Formula; Space group; System; Theory; Remark; Highest-frequency Γ mode without LO–TO splitting [1/cm]; expt.
LaPb3; #221; lattice parameters set to LaSn3 values; AM05; without LO-TO splitting; 146; -
wurtzite magnesium oxide; #186; under uniaxial strain of +2.4% in the [0001] direction, other dimensions fixed; r2SCAN meta-GGA; without LO-TO splitting; 533; unstrained MgO (rocksalt, Fm-3m): highest zone-centre phonon = 396 cm⁻¹ (single crystal, 300 K, infrared spectroscopic ellipsometry)
CdPbSSe; #160; -; PET-OMat-S (machine-learned potential); without LO-TO splitting; 275; -
CdI2-type hafnium disulfide; -; -; r2SCAN+rVV10; without LO-TO splitting; 335; highest zone-centre phonon = 340.2 cm⁻¹ (1T, 300 K, Raman scattering)
AgAsSr; #194; -; r2SCAN meta-GGA; without LO-TO splitting; 175; -
ZnSiN2 (zinc silicon nitride); #156; -; revPBE; without LO-TO splitting; 986; -
hexagonal cadmium sulfide; -; shear strain of +4.5% between the [0001] and [1-100] directions; DFT (PBEsol); without LO-TO splitting; 295; CdS (F-43m): highest zone-centre phonon = 246 cm⁻¹ (film, 4.1 nm, 100 K, in situ resonant Raman)
ordered LiTa0.5Nb0.5O3; #148; -; DFT (PBEsol); without LO-TO splitting; 890; -
CaSnO3; Pm-3m; on the lattice of SrSnO3; DFT (PBE); without LO-TO splitting; 657; -
ordered AlSe0.5S0.5; #187; biaxial ε∥ = +0.8%, (0001) plane; PBE+D3(BJ); without LO-TO splitting; 479; -
MgGeN2; R3m; -0.8% biaxial strain in the (0001) plane; DFT (PBEsol); without LO-TO splitting; 829; -
MoNb3S7Se; #156; -; GFN1-xTB (tight binding); "doubtful: it relaxed to a cell whose proportions differ from the given one's by over 8%; without LO-TO splitting"; 365; -
cubic diamond (carbon); -; +1.5% [001] uniaxial strain; DFT (PBEsol); without LO-TO splitting; 1294; unstrained C (diamond, Fd-3m): highest zone-centre phonon = 1332.3 cm⁻¹ (triply degenerate, only first-order mode, Raman)
CaGa2; #227; -; DFT (PBEsol); without LO-TO splitting; 227; -
CuLi2Sn; #216; -; PET-OMat-S (machine-learned potential); without LO-TO splitting; 371; -
AlBGa2N4; #6; -; SevenNet-l3i5 (machine-learned potential); without LO-TO splitting; 866; -
La2NiS6Si; #123; -; MACE-MPA-0 (machine-learned potential); without LO-TO splitting; 327; -
Ga2AlAs2Sb; Imm2; -1.5% uniaxial strain along [100]; DFT (PBEsol); without LO-TO splitting; 360; -
InPPd2; #31; -; PET-OMAD-S (machine-learned potential); without LO-TO splitting; 369; -
InNi2BiSb2; R3m; -; PET-OMat-S (machine-learned potential); without LO-TO splitting; 172; -
Sc4AlGaN6; C2/m; -; DFT (PBE); without LO-TO splitting; 659; -
L12 trinickel silicide; -; biaxial ε∥ = +2%, (001) plane; r2SCAN meta-GGA; without LO-TO splitting; 333; -
stishovite (silica); #136; shear strain of +0.75% between the [110] and [001] directions; DFT (PBEsol); "doubtful: differences from other cells or methods may come from unequal k-meshes, smearings or other settings; without LO-TO splitting"; 926; unstrained SiO2 (P42/mnm): highest zone-centre phonon = 966.2 cm⁻¹ (Raman)
ordered In0.5Ga0.5Sb; #156; -; DFT (PBEsol); without LO-TO splitting; 205; -